Computed values

MnFeAl2Sn2 (P-4m2), (001) surface, 17.9 Å film / PET-OMat-S (machine-learned potential) / surface energy γ 0.7 J m⁻²
LaAlO3 (I4/mcm), (100) surface, 8.1 Å film / PBE / ionization potential 6.1 eV
(110) FePt2Hg surface (#123), 6.1 Å film / PBE / work function φ 4.9 eV
ilmenite-type LiNbO3 (R-3), (0001) surface, 13.9 Å film / MACE-MPA-0 (machine-learned potential) / surface energy γ 0.4 J m⁻²
Sc2Sb2Se2STe3, sheet / PBE (remark: doubtful) / electron affinity (EA) 4.6 eV
ordered Mg0.8Zn0.2O (#139) / MACE-MPA-0+D3(BJ) (machine-learned potential) (remark: without LO-TO splitting) / highest optical phonon frequency at Γ 577 1/cm
MnP-type IrSi (Pnma), (100) surface, 8.4 Å film / r2SCAN+SOC (remark: doubtful: it includes the strain energy of another functional's geometry) / surface energy γ 2.7 J m⁻²
SnGeSb4Te8 (#12), 2D sheet, 2 layers / HSEsol / calculated Eg^dir 0.562 eV
CoB (#63) / PBEsol / average DOS within approximately ±0.2 eV of the Fermi level 0.348 states/eV per atom / average electron speed at the Fermi level 3.246 10⁵ m/s
(11-20) HgGeNAs surface (#156), 7.7 Å film / PBEsol+D3(BJ) / ionization potential 5.2 eV
YAl3N4 (C2/m), Ti substituting for Al (6-fold site), 1 in 12 / PBE / a-axis length 9.994 Å / lattice constant b 3.013 Å / lattice parameter c 5.597 Å / doped-site bond distance d_avg, averaged over the 6 nearest neighbours 2.174 Å / volume change per atom -0.100 %
GaAl2N3 (#186) / r2SCAN / calculated widest band gap in the vicinity of the Fermi level 3.741 eV / calculated energy separation between the highest filled and lowest empty states 3.741 eV; vs observed: GaAl2N3 (alloy, P63mc): band gap 4.87 eV (film, optical transmittance and reflectance)